Computed values

GGA-PBEsol run on Ti₄WCu₃ (P4/mmm, #123), lattice fixed to that of Ti₄WZn₃ finished: N(E) within ~0.2 eV of EF = 1.018 states/eV per atom, spin polarization near the Fermi level = 0.29 %, largest single-site spin moment (m_max) = 0.631 μ_B
r²SCAN run on BaTiO₃ (Amm2, #38), +1.5% shear, axes [010] and [001] (remark: without LO-TO splitting) finished: maximum zone-center phonon frequency (no LO-TO splitting) = 547 cm⁻¹ [experimental value: unstrained BaTiO3 (Amm2): highest zone-centre phonon 532 cm⁻¹ (Raman scattering)]
r²SCAN run on SrHfIr₂Al (I4̄m2, #119) finished: formation enthalpy = -0.80 eV/atom
HSE run on In4GaAs5 (I-4), on the lattice of In4GaP5 finished: calculated energy band gap = 1.19 eV [experimental value: Ga0.2In0.8As (alloy, F-43m): band gap 0.51 eV (film, 300 K, direct; epitaxial single crystal on (100) GaAs, n = 1e17-1e18 cm-3, electroreflectance)]
GGA-PBEsol run on ordered In₀.₄Al₀.₆P₀.₆Sb₀.₄ (R3m, #160) finished: V/N = 25.6 Å3/atom
r²SCAN run on Au₂HgSiSe₂Te₂ (Fmm2, #42) finished: density = 7.599 g/cc, mean nearest-neighbor separation = 2.505 Å, unit cell dimension a = 8.783 Å, lattice constant b = 8.815 Å, c = 11.69 Å, average of the 4 shortest interatomic distances from the Au site = 2.664 Å
r2SCAN+D4 run on sphalerite-type CdTe, [110] axis strained by +4.5%, remaining dimensions unchanged finished: E_strained − E_unstrained = 13.43 meV atom⁻¹, uniaxial normal stress (compression negative) = 2.666 GPa
HSE run on AlP (P4₂/mnm, #136), +3% (100) biaxial strain, out-of-plane dimension fixed finished: calculated lowest direct bandgap = 2.365 eV [experimental value: unstrained AlP (F-43m): smallest direct gap 3.6 eV (298 K, at zone centre)]
HSE run on Ag₂AlBSe₄ (I4̄, #82) finished: calculated energy band gap = 2.39 eV
r²SCAN run on Hg3ZnSe4 (R3m), +1% biaxial strain in the (11-20) plane (remark: without LO-TO splitting) finished: maximum zone-center phonon frequency (no LO-TO splitting) = 211 cm⁻¹
DFT-LDA run on PbSn (R-3m) finished: lowest zone-centre optic mode frequency (negative when imaginary) = 22.66 cm⁻¹
HSE run on tetragonal rutile SnO₂, +2% (100) biaxial strain, out-of-plane dimension fixed finished: calculated lowest direct bandgap = 2.296 eV [experimental value: unstrained SnO2 (P42/mnm): band gap 3.47 eV (298 K)]
GGA-PBEsol run on SrYAgSSe₂ (Cmcm, #63) (remark: without LO-TO splitting) finished: maximum zone-center phonon frequency (no LO-TO splitting) = 258 cm⁻¹
GGA-PBEsol run on InGaSTe₂ (Cc, #9), -1% (001) biaxial strain finished: V/N = 29.9 Å3/atom
GGA-PBEsol run on RhPtIrAl3 (P4mm) finished: N(E) within ~0.2 eV of EF = 0.233 states/eV per atom, polycrystalline shear modulus in the Voigt-Reuss-Hill approximation = 88.63 GPa, modulus of elasticity (Hill average) = 234.3 GPa, elastic constant C11 = 371.5 GPa, elastic constant C12 = 114.4 GPa, elastic constant C13 = 189.0 GPa
r²SCAN run on Co₂PdPt₅ (I4/mmm, #139), +2.4% uniaxial strain parallel to [001] finished: unit cell dimension a = 5.421 Å, c = 7.922 Å, density = 17.11 g/cc, mean nearest-neighbor separation = 2.711 Å, shortest bond length from Pt to its first coordination sphere = 2.711 Å, longest Pt bond length in the first coordination shell = 2.756 Å